Calculations on cubic GeO3Ti with DFT-PBE (remark: without LO-TO splitting) yield a maximum zone-center phonon frequency (no LO-TO splitting) of 546 cm⁻¹.
Calculations on a sheet of BiSbSeTe2 with MACE-MPA-0 (machine-learned potential) (remark: without LO-TO splitting) yield a maximum zone-center phonon frequency (no LO-TO splitting) of 191 cm⁻¹.
With PET-OMat-S (machine-learned potential), we obtain for WNb3 [P4/mmm] (+1.6% biaxial strain in the (100) plane) (remark: without LO-TO splitting) a maximum zone-center phonon frequency (no LO-TO splitting) of 235 cm⁻¹.
With PET-OMAD-S (machine-learned potential), we obtain for As3In6PSb2 [#8] (remark: without LO-TO splitting) a maximum zone-center phonon frequency (no LO-TO splitting) of 293 cm⁻¹.
Calculations on AlBa2NbO6 [#123] with PET-OMat-S (machine-learned potential) (remark: without LO-TO splitting) yield a maximum zone-center phonon frequency (no LO-TO splitting) of 672 cm⁻¹.
Calculations on AsIn2Sb [#115] with revPBE+D3(BJ) (remark: without LO-TO splitting) yield a maximum zone-center phonon frequency (no LO-TO splitting) of 204 cm⁻¹.
With SCAN, we obtain for Al4As3Sb [#215] (remark: without LO-TO splitting) a maximum zone-center phonon frequency (no LO-TO splitting) of 396 cm⁻¹.
Calculations on O3SnZn [#161] with DFT-PBE (remark: without LO-TO splitting) yield a maximum zone-center phonon frequency (no LO-TO splitting) of 641 cm⁻¹.
Calculations on C2Li3Sn [#44] with PET-MAD-S 1.6 (machine-learned potential) (remark: without LO-TO splitting) yield a maximum zone-center phonon frequency (no LO-TO splitting) of 1904 cm⁻¹.
Calculations on S3SeZn4 [#215] with DFT-r2SCAN (remark: without LO-TO splitting) yield a maximum zone-center phonon frequency (no LO-TO splitting) of 312 cm⁻¹.
With MACE-MPA-0 (machine-learned potential), we obtain for CaHf2O6Sr [#25] (remark: without LO-TO splitting) a maximum zone-center phonon frequency (no LO-TO splitting) of 788 cm⁻¹.
With DFT-PBEsol, we obtain for zinc-blende HgSe [#216] (at 1 GPa) (remark: without LO-TO splitting) a maximum zone-center phonon frequency (no LO-TO splitting) of 130 cm⁻¹. In experiments on HgSe (F-43m) at ambient pressure, the highest zone-centre phonon is 132 cm⁻¹ (far-infrared reflectivity).
With PET-OMat-S (machine-learned potential), we obtain for Si4Ti3Zr [#36] (remark: without LO-TO splitting) a maximum zone-center phonon frequency (no LO-TO splitting) of 455 cm⁻¹.
With DFT-PBEsol, we obtain for half-Heusler TiCoSb [F-43m] (-1.2% uniaxial strain along [110]) (remark: without LO-TO splitting) a maximum zone-center phonon frequency (no LO-TO splitting) of 270 cm⁻¹. As measured, unstrained TiCoSb (half-Heusler, F-43m) has a highest zone-centre phonon of 264 cm⁻¹ (300 K, Raman spectroscopy).
With DFT (LDA), we obtain for CuPt-ordered AsIn2P [#160] (remark: without LO-TO splitting) a maximum zone-center phonon frequency (no LO-TO splitting) of 311 cm⁻¹.
With PET-OMAD-S (machine-learned potential), we obtain for hcp Cu ((0001) biaxial strain, ε = -2%) (remark: without LO-TO splitting) a maximum zone-center phonon frequency (no LO-TO splitting) of 255 cm⁻¹.
Calculations on BeMgSe2 [#186] with PBEsol+D3(BJ) (remark: doubtful; without LO-TO splitting) yield a maximum zone-center phonon frequency (no LO-TO splitting) of 589 cm⁻¹.
With DFT-r2SCAN, we obtain for CdO2Zn [#123] ((100) biaxial strain, ε∥ = +3.6%, ε⊥ = 0) (remark: without LO-TO splitting) a maximum zone-center phonon frequency (no LO-TO splitting) of 413 cm⁻¹.
With DFT-PBE, we obtain for defect chalcopyrite CdGa2Te4 (remark: without LO-TO splitting) a maximum zone-center phonon frequency (no LO-TO splitting) of 202 cm⁻¹. As measured, it has a highest zone-centre phonon of 234 cm⁻¹ (Raman scattering).
Calculations on WNi [P4/mmm] with PET-OMat-S (machine-learned potential) (remark: without LO-TO splitting) yield a maximum zone-center phonon frequency (no LO-TO splitting) of 218 cm⁻¹.
Calculations on InP [#205] with GFN1-xTB (tight binding) (remark: without LO-TO splitting) yield a maximum zone-center phonon frequency (no LO-TO splitting) of 338 cm⁻¹. When InP (zinc blende (B3), F-43m) is measured, the highest zone-centre phonon is 306.9 cm⁻¹ (confocal micro-Raman).
With DFT-PBE, we obtain for GeO6Ti2 [#21] (in the unit cell of Ti2SnO6) (remark: without LO-TO splitting) a maximum zone-center phonon frequency (no LO-TO splitting) of 853 cm⁻¹.
Calculations on rutile O2Sn [#136] with DFT (LDA) (remark: without LO-TO splitting) yield a maximum zone-center phonon frequency (no LO-TO splitting) of 765 cm⁻¹. In the lab, it shows a highest zone-centre phonon of 776 cm⁻¹ (rutile, single crystal, B2g, Raman).
Calculations on rutile F2Mn with PET-OMat-S (machine-learned potential) (remark: without LO-TO splitting) yield a maximum zone-center phonon frequency (no LO-TO splitting) of 450 cm⁻¹. Experiment gives it a highest zone-centre phonon of 476 cm⁻¹ (polarized Raman scattering at room temperature).
With MACE-MPA-0 (machine-learned potential), we obtain for LiOTeY [#156] (remark: without LO-TO splitting) a maximum zone-center phonon frequency (no LO-TO splitting) of 440 cm⁻¹.
With DFT (LDA), we obtain for cubic GaSb (remark: without LO-TO splitting) a maximum zone-center phonon frequency (no LO-TO splitting) of 228 cm⁻¹. Experimentally, it has a highest zone-centre phonon of 225.6 cm⁻¹ (zinc blende, Raman scattering).
With PET-OMAD-S (machine-learned potential), we obtain for AuCuSn2 [#164] (-3.6% strain along the [0001] axis, no transverse cell relaxation) (remark: without LO-TO splitting) a maximum zone-center phonon frequency (no LO-TO splitting) of 259 cm⁻¹.
With DFT-PBEsol, we obtain for AsCuIP [#25] (remark: without LO-TO splitting) a maximum zone-center phonon frequency (no LO-TO splitting) of 300 cm⁻¹.
With MACE-MPA-0 (machine-learned potential), we obtain for Co6MgSn6 [#191] (remark: without LO-TO splitting) a maximum zone-center phonon frequency (no LO-TO splitting) of 232 cm⁻¹.
With PET-OMat-S+D3(BJ) (machine-learned potential), we obtain for Mo4Se5Te3 [#156] (remark: without LO-TO splitting) a maximum zone-center phonon frequency (no LO-TO splitting) of 339 cm⁻¹.
Calculations on HfZrS2Se2 [P-3m1] (+3% uniaxial strain along [1-100]) with DFT (LDA) (remark: without LO-TO splitting) yield a maximum zone-center phonon frequency (no LO-TO splitting) of 323 cm⁻¹.
Calculations on a sheet of CaPb3I8 with RPBE (remark: without LO-TO splitting) yield a maximum zone-center phonon frequency (no LO-TO splitting) of 158 cm⁻¹.